Formula; Symmetry; System; Theory; Remark; Result; lab value
CeB6; Pm-3m; -; GGA-PBE; without LO-TO splitting; highest Γ-point phonon frequency 1298 cm-1; highest zone-centre phonon 1271 cm⁻¹ (single crystal, 300 K, Raman scattering)
Na2Ti2Sb2O; I4/mmm; ε_biax = -1.2% in the (001) plane; GGA-PBE; -; total magnetic moment per atom 0.05 μ_B/atom; -
TiSi2C3; P3m1; -4.5% biaxial strain in the (0001) plane, other dimensions held; PBE0; -; calculated lowest direct bandgap 2.564 eV; -
PbFCl-type SrFCl; -; ε_biax = -2.4% in the (001) plane; r²SCAN; -; directionally averaged hole effective mass (harmonic mean) 1.524 m_e; -